Calculated properties

Nb5Ge (P-62m) by OFR2 (remark: doubtful: it includes the strain energy of another functional's geometry) -> enthalpy of formation 0.07 eV per atom
TiMoPt4Ag2 (P-4m2), fixed TiMoCo4Ag2 cell by HISS -> N(E) within ~0.2 eV of E_F 0.464 states/eV per atom
Ti2PtAl3 (P63/mmc), (0001) in-plane biaxial strain of +3%, no out-of-plane cell relaxation by PBEsol (remark: doubtful) -> net magnetization 0.20 μ_B/atom
HfTaMoS6 (R3) by rVV10 -> V/N 20.6 Å3/atom
ZrCo2P2 (I4/mmm) by r²SCAN -> net magnetization 0.27 μ_B/atom
Bi2Sb2SeTe5 (Cm), sheared by +4.5% between the [100] and [010] axes by HSE06@PBE -> calculated minimum direct band gap 0.463 eV
BePb3Te3S (R3m) by PBEsol -> m_e* 1.43 mₑ
C9H11ClN2O (P-1), at 1 gigapascals by PET-OMAD-S+D3(BJ) (machine-learned potential) -> V/N 8.9 Å3/atom [experimental value: C9H11ClN2O (P-1) at ambient pressure: volume 10.41 Å³/atom (293 K, diffraction)]
Mg6GaAl (P4/mmm) by HSEsol -> calculated energy band gap 0.00 eV
MnBeSe2 (I-42d), on the lattice of MgBeSe2 by BEEF-vdW -> net magnetization 1.25 μ_B/atom
HfZrSnS3Se3 (Cm) by PBE0 (remark: doubtful) -> optical extinction coefficient at a wavelength of 589 nm 0.003
LaMnNP (P4/nmm), ISPIN = 1 by OFR2 -> N(E) within ~0.4 eV of E_F 0.616 states/eV per atom
PdSn3P4 (I-42m) by SG4 -> V/N 23.6 Å3/atom
MnTiF6 (manganese(II) hexafluorotitanate) (R-3) by HSE06 -> calculated energy band gap 3.56 eV
Cu3P2 (cupric phosphide) (P42/nmc) by MACE-MPA-0 (machine-learned potential) -> lowest optical phonon frequency at Γ (imaginary shown as negative) 67.29 cm⁻¹
Ru3NiAl4 (Cmmm), [001] axis strained uniaxially by -0.8% by PBEsol -> N(E) within ~0.2 eV of E_F 0.526 states/eV per atom, total energy per atom referenced to zero strain 0.667 meV/atom, stress along the uniaxial loading direction (positive for tension) -1.954 GPa